formula  space group  case  method  remark  result  experiment
ScInN2  No. 12  -  DFT-PBE  doubtful: it includes the strain energy of another functional's geometry  formation energy per atom -0.76 eV atom⁻¹  -
InCuO  No. 15  -  DFT-PBEsol  -  atomic volume 17.8 A^3/atom  -
fcc Ir  Fm-3m  -  DFT-PBEsol  -  atomic volume 14.0 A^3/atom  volume = 14.15 Å³/atom (diffraction)
Sr2CoVO6  P4/mmm  at 4 GPa  DFT-PBEsol  doubtful  magnetic moment per atom 0.18 μB/atom  -
AlGa2SbAs2  No. 156  -  PET-MAD-S 1.6 (machine-learned potential)  -  VRH shear modulus G 36.01 GPa; Young's modulus (Voigt–Reuss–Hill average) 89.99 GPa; C11 112.9 GPa; C12 36.33 GPa; C13 28.54 GPa; C33 126.3 GPa  -
GeSnSe4  -  two-dimensional crystal, in the unit cell of ZrSnSe4  DFT-r2SCAN  -  EA 5.73 eV  -
Mg3Cd2O5  Immm  +3% biaxial strain in the (001) plane, other dimensions held  DFT-PBE  -  hole effective mass m_h* harmonically averaged over directions 1.671 m_0  -
β-GaN  -  +2.4% strain along [001], no Poisson relaxation  PET-OMAD-S (machine-learned potential)  without LO-TO splitting  highest-frequency Γ mode without LO–TO splitting 514 cm⁻¹  unstrained GaN (F-43m): highest zone-centre phonon = 552 cm⁻¹
NiSnS2  No. 164  -  LAK  doubtful: it includes the strain energy of another functional's geometry  formation energy per atom -0.09 eV atom⁻¹  -
NaLiAl2O4  No. 20  -  MACE-MPA-0 (machine-learned potential)  -  B_0 82 GPa  -
NiAsSe  No. 198  at 4 GPa  rSCAN  -  N(E) within ~0.4 eV of E_F 0.459 states/eV per atom  -
Na2H3CO4F  No. 11  +2% (010) biaxial strain, out-of-plane dimension fixed  HSE06@PBE  -  calculated VBM–CBM gap 6.99 eV  -
In4PAs2Sb  No. 160  (0001) in-plane biaxial strain of -0.75%  DFT-PBE  -  lattice parameter a 4.379 Å; c-axis lattice parameter 43.55 Å; theoretical density 5.247 g cm⁻³; average nearest-neighbor distance ⟨d_NN⟩ 2.662 Å; shortest center-to-vertex distance in the P coordination polyhedron 2.575 Å; largest P–ligand distance in the first coordination shell 2.646 Å  -
HfZr2GeO8  No. 6  -  SevenNet-l3i5 (machine-learned potential)  -  formation energy per atom -2.83 eV atom⁻¹  -
Ge2Y2Te5  No. 164  [1-100] axis strained uniaxially by -0.5%  rev-vdW-DF2  -  electron effective mass m* 0.20 m_0  -
HfN  No. 225  in the unit cell of InN  optB88-vdW  -  C44 95.76 GPa; Poisson's ratio from the Hill-averaged bulk and shear moduli 0.229; aggregate compressional wave velocity V_P 5.040 km s⁻¹; transverse acoustic velocity v_T in polycrystalline form 2.988 km s⁻¹; Debye temperature from elastic constants 419.0 K  unstrained HfN (Fm-3m): C44 = 150 GPa (295 K, neutron scattering); unstrained HfN (NaCl type, Fm-3m): Debye temperature = 291 K (298 K, diffraction, X-ray Debye-Waller factors); unstrained HfN (cubic, Fm-3m): Poisson's ratio = 0.25
CuSnO3  C2/m  -  DFT-PBEsol  -  atomic volume 12.2 A^3/atom  -
Li2NbTaSe6  R-3  -  PET-OMAD-S (machine-learned potential)  -  VRH shear modulus G 34.06 GPa; Young's modulus (Voigt–Reuss–Hill average) 82.06 GPa; C11 81.97 GPa; C12 7.32 GPa; C13 38.27 GPa; C33 104.8 GPa  -
tetragonal YOCl  No. 129  (110) in-plane biaxial strain of +1.5%  HSE06@PBE  -  calculated VBM–CBM gap 6.68 eV  -
Sn2HfGeSi2N8  No. 6  (001) in-plane biaxial strain of -1.6%  DFT (LDA)  -  calculated VBM–CBM gap 1.56 eV  -
wurtzite CdS  P63mc  -  PBEsol+D3(BJ)  -  atomic volume 24.1 A^3/atom  volume = 25.12 Å³/atom (diffraction)
PtPdNi2Si4  No. 6  +2.4% (100) biaxial strain, out-of-plane dimension fixed  PET-OMat-S (machine-learned potential)  -  strain energy 15.32 meV/atom; avg. in-plane stress (+ = tension) 7.024 GPa  -
Mg6ZnS7  No. 166  (0001) in-plane biaxial strain of -2.25%  PET-OMat-S+D3(BJ) (machine-learned potential)  -  strain energy 9.698 meV/atom; avg. in-plane stress (+ = tension) -4.197 GPa  -
Na2Ni2CS  No. 99  (001) in-plane biaxial strain of +2%  DFT-PBEsol  -  strain along the (001) plane normal -2.617 %  -
HfZr3CN3  No. 160  -  DFT-PBE  -  atomic volume 12.3 A^3/atom  -
NdRh3C  No. 221  (001) in-plane biaxial strain of -1.5%  revPBE  doubtful  N(E) within ~0.2 eV of E_F 0.182 states/eV per atom  -
MgSnTa2O8  No. 38  +1% (010) biaxial strain, out-of-plane dimension fixed  DFT-r2SCAN  -  calculated minimum direct energy gap 2.849 eV  -
Si2N2O  No. 36  +3% (010) biaxial strain, out-of-plane dimension fixed  DFT-r2SCAN  -  electron effective mass m* 0.43 m_0  -
MgCdGe2P4  No. 82  -  DFT-PBEsol  -  atomic volume 22.0 A^3/atom  -
CdZnSn2O6  No. 146  -  SevenNet-l3i5 (machine-learned potential)  without LO-TO splitting  highest-frequency Γ mode without LO–TO splitting 581 cm⁻¹  -
InGa3TeSe3  No. 156  -  B3LYP  -  calculated minimum direct energy gap 0.921 eV  -
In2GeSiO7  No. 12  C2/m ordering, 100% unlike pairs  revPBE  -  relative energy E_rel (reference: Cm ordering) 1.032 meV/atom  -